Simulation summary

Ca3SSe2 in P-3m1, at 1 GPa / r2SCAN (remark: without LO-TO splitting) / highest zone-center phonon: 295 cm-1
AgInAt4 in I-4, +1.6% biaxial strain in the (001) plane / r2SCAN (remark: without LO-TO splitting) / highest zone-center phonon: 153 cm-1
rhombohedral AlScBi₂O₆ in R3, under biaxial strain of +1.5% in the (0001) plane, other dimensions fixed / r2SCAN+D3(BJ) (remark: without LO-TO splitting) / highest zone-center phonon: 701 cm-1
tetragonal Cu₂HfLa in P4/mmm / HISS (remark: without LO-TO splitting) / highest zone-center phonon: 161 cm-1
orthorhombic LiAuCa in Imm2, under 4.5 GPa pressure / PET-OMat-S (machine-learned potential) (remark: without LO-TO splitting) / highest zone-center phonon: 404 cm-1
post-perovskite SnCaO₃ / r2SCAN (remark: without LO-TO splitting) / highest zone-center phonon: 694 cm-1
monoclinic Hg₂Cd₂Mg₂TeS₅ in C2, ε = +3% along [010], all other strain components zero / PBEsol (remark: without LO-TO splitting) / highest zone-center phonon: 323 cm-1
B1 InAs, uniaxial [110] strain of -1.5% / optB88-vdW (remark: without LO-TO splitting) / highest zone-center phonon: 112 cm-1 [lab value: unstrained InAs (F-43m): highest zone-centre phonon = 216.3 cm⁻¹ (Raman line scan)]
tetragonal ZnAu₂SiTe₄ in I4̄ / PBEsol (remark: without LO-TO splitting) / highest zone-center phonon: 322 cm-1
tetragonal Au₄O₃ in I4₁/amd / HSE06 (remark: without LO-TO splitting) / highest zone-center phonon: 562 cm-1
monoclinic PtBa₄P in P2/m, -0.5% equibiaxial strain in (010) / r2SCAN (remark: without LO-TO splitting) / highest zone-center phonon: 209 cm-1
orthorhombic perovskite ZrSrO₃ in Pnma, +2% equibiaxial strain in (001) / PBEsol (remark: without LO-TO splitting) / highest zone-center phonon: 753 cm-1
monoclinic HfNi in P2₁/m / PBEsol (remark: without LO-TO splitting) / highest zone-center phonon: 229 cm-1
orthorhombic Pb₃CdTe₄ in Pmm2 / PBEsol (remark: without LO-TO splitting) / highest zone-center phonon: 121 cm-1
CaLaPd2As2 in P-3m1, +3.6% uniaxial strain along [11-20] / PET-OMat-S (machine-learned potential) (remark: without LO-TO splitting) / highest zone-center phonon: 201 cm-1
tetragonal TlRb₂PO₄ in I4̄2m / PBEsol (remark: without LO-TO splitting) / highest zone-center phonon: 951 cm-1
tetragonal NiSr₂O₂F₂ in I4/mmm / MACE-MPA-0 (machine-learned potential) (remark: without LO-TO splitting) / highest zone-center phonon: 376 cm-1
hexagonal VZr₂C in P6̄m2 / SevenNet-0 (machine-learned potential) (remark: without LO-TO splitting) / highest zone-center phonon: 537 cm-1
hexagonal IrMo₂ in P6̄m2 / PET-OMat-S (machine-learned potential) (remark: without LO-TO splitting) / highest zone-center phonon: 240 cm-1
Ca3SeC3 in Cmmm, +0.5% uniaxial strain along [010] / r2SCAN (remark: without LO-TO splitting) / highest zone-center phonon: 1673 cm-1
BaSr3Mg2Sb4 in Cm / PBEsol (remark: without LO-TO splitting) / highest zone-center phonon: 250 cm-1
orthorhombic Bi₃AuCu₂Mg₆ in Immm / PBEsol (remark: without LO-TO splitting) / highest zone-center phonon: 259 cm-1
hexagonal AlZn₃ in P6̄m2 / HSE06 (remark: without LO-TO splitting) / highest zone-center phonon: 173 cm-1
rhombohedral Al₃CuTi₂ in R3̄m, +1.5% equibiaxial strain in (112̄0) / EAM (force field) (remark: doubtful: it relaxed to a cell whose proportions differ from the given one's by over 8%; without LO-TO splitting) / highest zone-center phonon: 426 cm-1
rhombohedral ordered Sn₀.₂₅Si₀.₇₅ in R3̄m, +3% equibiaxial strain in (0001) / CHGNet 0.3.0 (machine-learned potential) (remark: without LO-TO splitting) / highest zone-center phonon: 403 cm-1
monoclinic YSc₅N₆ in P2/m / r2SCAN (remark: without LO-TO splitting) / highest zone-center phonon: 662 cm-1
orthorhombic FeMnSi₈ in Cmmm / r2SCAN (remark: doubtful; without LO-TO splitting) / highest zone-center phonon: 442 cm-1
cubic SnAg₂Sb in Fm3̄m / HSE06 (remark: without LO-TO splitting) / highest zone-center phonon: 78 cm-1
MoPt2 in Immm, +1.6% biaxial strain in the (100) plane / vdW-DF-cx (remark: without LO-TO splitting) / highest zone-center phonon: 171 cm-1
tetragonal PbCuNi₂ in I4/mmm / PBEsol (remark: without LO-TO splitting) / highest zone-center phonon: 218 cm-1
tetragonal RuYGe₃ in I4mm / PET-MAD-S 1.6 (machine-learned potential) (remark: without LO-TO splitting) / highest zone-center phonon: 298 cm-1
cubic IrNbSi in F4̄3m / PBEsol (remark: without LO-TO splitting) / highest zone-center phonon: 287 cm-1